orthorhombic NbO4W (space group Cmmm)
functional: PBEsol
volume: 11.3 Å³/atom

hexagonal C2GaMo3 (space group P63/mmc)
functional: HSE06
volume: 12.2 Å³/atom

tetragonal CuMo4Ti5 (space group P4/mmm)
functional: PET-OMat-S (machine-learned potential)
volume: 15.6 Å³/atom

Ni2RuAl4 (space group R3m)
functional: MACE-MPA-0 (machine-learned potential)
volume: 13.8 Å³/atom

orthorhombic Ag2AsF5O (space group Imm2)
functional: SevenNet-l3i5 (machine-learned potential)
volume: 18.3 Å³/atom

rhombohedral Co7Ir2Y3 (space group R-3m)
functional: SevenNet-0 (machine-learned potential)
volume: 14.9 Å³/atom

TiW2Al6 (space group C222), at 9 GPa
functional: PET-OMAD-S (machine-learned potential)
volume: 14.6 Å³/atom

rhombohedral AgPdSn6 (space group R-3)
functional: HSE12
volume: 24.8 Å³/atom

cubic Laves phase Ni2Pu
functional: MACE-MPA-0 (machine-learned potential)
volume: 15.1 Å³/atom
measured: volume = 15.29 Å³/atom (diffraction)

monoclinic C22F14 (space group C2/m), pressure: 2 GPa
functional: optPBE-vdW
volume: 11.3 Å³/atom
measured: C22F14 (C2/m) at ambient pressure: volume = 12.50 Å³/atom (diffraction)

C10H8As3O6V (space group C2)
functional: HSE06+D3
remark: doubtful: it relaxed to a cell whose proportions differ from the given one's by over 8%
volume: 13.4 Å³/atom

Sr2HgAsSb (space group Cmc21)
functional: HSE06
volume: 31.3 Å³/atom

trigonal ordered MgS0.125Se0.875 (space group P3m1), biaxially strained by -1.5% in the (0001) plane
functional: PBEsol
volume: 25.3 Å³/atom

tetragonal Li4Pt5 (space group I4/mmm)
functional: r²SCAN
volume: 14.4 Å³/atom

orthorhombic CrIr3Ru2 (space group Amm2)
functional: MACE-MPA-0 (machine-learned potential)
volume: 13.9 Å³/atom

orthorhombic Fe4MnPd4Pt3 (space group Pmmm)
functional: r²SCAN
remark: not the ground state
volume: 14.3 Å³/atom

monoclinic Cr5NiSe8 (space group P2/m)
functional: PET-OMat-S (machine-learned potential)
volume: 19.2 Å³/atom

monoclinic AsCuK4LiSb (space group Cm)
functional: PET-OMAD-S (machine-learned potential)
volume: 30.5 Å³/atom

trigonal Cl6Cs2LiTi (space group P-3m1)
functional: SevenNet-0 (machine-learned potential)
volume: 29.1 Å³/atom

monoclinic Bi3Co2MnS6 (space group C2/m)
functional: HSE06
remark: doubtful
volume: 20.6 Å³/atom

triclinic C18H4Cl4As4S4 (space group P-1), pressure: 1 GPa
functional: r2SCAN+D3(BJ)
volume: 14.9 Å³/atom

trigonal Al2OTi6 (space group P-3m1), pressure: 3 GPa
functional: r²SCAN
volume: 14.7 Å³/atom

trigonal ordered Cd0.75Zn0.25S0.25Se0.75 (space group P3m1), +1.5% strain applied along the [1-100] axis
functional: Stillinger-Weber (force field)
volume: 25.7 Å³/atom

tetragonal La2O5Se2Ti2 (space group I4/mmm)
functional: PBEsol
volume: 16.6 Å³/atom

orthorhombic CoIrLa (space group Imma), pressure: 20 GPa
functional: MACE-MPA-0 (machine-learned potential)
volume: 16.0 Å³/atom

SnS2 (space group P21/c), -1% biaxial strain in the (100) plane
functional: HSE06+D3
volume: 28.9 Å³/atom

Pt2RhCoAl4 (space group Cmmm)
functional: PBEsol
volume: 13.3 Å³/atom

triclinic ordered Hg0.5Zn0.5Se0.125S0.125Te0.75 (space group P1), biaxially strained by +3.6% in the (001) plane
functional: PET-OMat-S (machine-learned potential)
volume: 32.3 Å³/atom

tetragonal LaOSe2Te (space group P4/nmm)
functional: PBEsol
volume: 23.1 Å³/atom

monoclinic Au4Cr3Pt (space group P2/m), -1.2% strain applied along the [100] axis
functional: PBEsol
volume: 15.4 Å³/atom

monoclinic H2LuO2S2Y (space group Pm), biaxially strained by -1.2% in the (001) plane
functional: PET-OMAD-S (machine-learned potential)
volume: 14.5 Å³/atom

monoclinic IrO4Rb4 (space group C2/m)
functional: PBEsol
volume: 21.1 Å³/atom